Calculated properties

formula, space group, system, method, remark, volume per atom [Å^3/atom], expt.
GaMoO4F, P4/nmm, at 8 GPa, r²SCAN+D3(BJ)-ATM, -, 12.2, -
Zn6Se5O, Pm, -, AM05, -, 20.4, -
Sr₂CaAl, P4mm, -, HISS, -, 40.5, -
alpha-Ta₂C, P3̄m1, (112̄0) in-plane biaxial strain of +1.6%, MACE-MPA-0 (machine-learned potential), -, 14.1, "unstrained Ta2C (P-3m1): volume = 13.77 Å³/atom (293 K, diffraction)"
Ni₃C, R3̄c, -, HSE06 hybrid DFT, -, 9.5, -
Tl₃VO₄, Imm2, -, GGA-PBEsol, -, 19.1, -
Na₂YBiO₄, P2/m, at a pressure of 5 GPa, r2SCAN meta-GGA, -, 13.6, -
Lu₂HfIr₃Co₃In₃, Imm2, -, r2SCAN meta-GGA, not the ground state, 16.8, -
Sr₃SeTe₂, C2/m, -, MACE-MPA-0 (machine-learned potential), -, 35.6, -
InGaV₂O₈, C2/m, -, r²SCAN+D3(BJ)-ATM, -, 12.4, -
MgHgZnSe₃, P3m1, (112̄0) in-plane biaxial strain of -2%, PET-MAD-S 1.6 (machine-learned potential), -, 25.7, -
AlGaTe2, P4/mmm, -, HSE06 hybrid DFT, -, 24.8, -